First-principles data

Formula & Space group & System & Functional & Remark & Result & experimental value \\
\hline
anatase TiO$_{2}$ & - & - & WC & - & calculated band-gap energy 1.97 eV & band gap = 3.2 eV (anatase, bulk) \\
Li2GeMoO6 & R-3 & at 6 GPa & optB88-vdW & doubtful & electron effective mass m* 1.56 m₀ & - \\
wurtzite ZnTe & P63mc & started as wurtzite & DFT-PBEsol & - & calculated smallest valence-to-conduction band gap at the same k-point 1.281 eV & ZnTe (P63mc): band gap = 2.3 eV (nanostructure, micro-photoluminescence of single nanowires at room temperature) \\
cassiterite (SnO$_{2}$) & - & - & DFT-PBE & - & atomic volume 12.9 Å³ per atom & volume = 11.92 Å³/atom (diffraction) \\
Ta$_{2}$VNb$_{3}$C$_{6}$ & C2/m & biaxial ε$_{∥}$ = +2.25%, (100) plane & DFT (r2SCAN) & - & distance from vanadium to the furthest atom in its first coordination sphere 2.236 Å; out-of-plane strain normal to (100) -0.853 % & - \\
TiSn$_{2}$S$_{3}$Se$_{3}$ & P3m1 & -2.4% biaxial (0001) strain at constant perpendicular cell length & DFT (LDA) & - & electronic density of states near the Fermi level (within about 0.2 eV) 0.111 states/eV per atom & - \\
CoVRhO$_{4}$ & Imma & - & DFT (r2SCAN) & - & magnetization M 0.00 μB per atom & - \\
Ca$_{2}$Cr$_{2}$O$_{5}$ & Pbam & biaxial ε$_{∥}$ = -2%, (001) plane & DFT-PBEsol & not the ground state & calculated band-gap energy 0.00 eV & - \\